With DFT (r2SCAN), we obtain for C15 LaPt2 [Fd-3m] a cell volume per atom of 20 Å³/atom. In experiments on LaPt2 (Fd-3m), the volume is 19.58 Å³/atom (diffraction). With rVV10, we obtain for VSnS2Se2 [P-3m1] (on the lattice of NbSnS2Se2) a magnetic moment per atom of 0.2 μB per atom. With DFT (LDA), we obtain for vanadium(IV) sulfide (VS2) [P63mc] (remark: doubtful) a lowest ω_opt(Γ) (< 0 if imaginary) of 41.29 1/cm. Calculations on Sc5AgSe8 [F-43m] with hybrid DFT (HSE06) yield a cell volume per atom of 25 Å³/atom.